Calculated properties

Formula, Symmetry, Theory, Mean atomic volume [Å³ per atom], observed
triclinic AlGaLi2N4Sr2, "P-1, #2", r²SCAN, 12.9, -
cubic BiKO3, "Pn-3, #201", BEEF-vdW, 17.9, -
monoclinic potassium scandium telluride (KSc24Te27), "C2/m, #12", r²SCAN+rVV10, 26.6, -
triclinic Ca7I24Li2Na2Rb4Sr, "P1, #1", r²SCAN+rVV10, 42.9, -
monoclinic NO6Ta3, "Cm, #8", HSE06, 13.7, -
ScWC2, R-3m, r²SCAN, 11.1, -
orthorhombic lithium zinc aluminum oxide (LiZn6AlO8), "Pmn21, #31", r²SCAN+rVV10, 11.2, -
rhombohedral P4PdSe8Zr8, "R3m, #160", r²SCAN, 22.3, -
orthorhombic lead tantalum fluoride (Pb3TaF11), "Cmcm, #63", r²SCAN+rVV10, 13.0, -
tetragonal Cd2FN, "I41/amd, #141", r²SCAN+rVV10, 14.2, -
BaTm63, Fm-3m, PBEsol, 28.5, -
hexagonal Be4Ga2Ge2Si3Th5, "P-6m2, #187", r²SCAN, 20.1, -
monoclinic silver gold selenide (AgAuSe4), "P21/m, #11", r²SCAN+rVV10, 23.3, -
Mg7Zn2As2Te6, P-3m1, r²SCAN+rVV10, 23.8, -
tetragonal lanthanum niobium oxide (LaNbO4), "I41/a, #88", HSE06, 14.1, LaNbO4 (C2/c): volume = 13.95 Å³/atom (diffraction)
orthorhombic Ca2OSe, "Pmmm, #47", HSEsol, 20.0, -
perovskite CuNdO3, "Pnma, #62", r²SCAN, 11.3, -
CaY7B16, P6/mmm, r²SCAN, 12.2, -
orthorhombic yttrium indium sulfide (YInS3), "Pnma, #62", r²SCAN, 22.1, -
rhombohedral CoPdPt intermetallic, "R-3m, #166", r²SCAN, 13.9, -
monoclinic hafnium tantalum nitride (Hf5Ta2N10), "C2/m, #12", r²SCAN, 14.6, -
Ca2NiPd2, Immm, r²SCAN, 20.1, -
tetragonal zirconium rhodium tin antimonide (ZrRh2SnSb2), "P-4m2, #115", r²SCAN+rVV10, 21.1, -
trigonal La8Li2O25Si6, "P3, #143", r²SCAN, 13.8, -
rhombohedral cobalt osmium silicide (CoOs3Si4), "R3, #146", r²SCAN, 12.8, -
rhombohedral zinc tin fluoride (ZnSnF6), "R-3, #148", r²SCAN, 13.3, volume = 13.55 Å³/atom (diffraction)
hexagonal zirconium iodide (ZrI3), "P63/mcm, #193", r²SCAN+D3, 38.3, volume = 37.78 Å³/atom (diffraction)
CsScPt3, P-3m1, r²SCAN+rVV10, 31.3, -
tetragonal Al8HfNi6Pt4Zn, "I4/mmm, #139", PBEsol, 13.0, -
monoclinic AsGa31MoSb16Sn7Te8, "Cm, #8", r²SCAN+rVV10, 28.8, -
Mg6SbAsN2, Fm-3m, r²SCAN+rVV10, 15.5, -
tetragonal AsBe2Br, "I-42d, #122", r²SCAN+rVV10, 18.5, -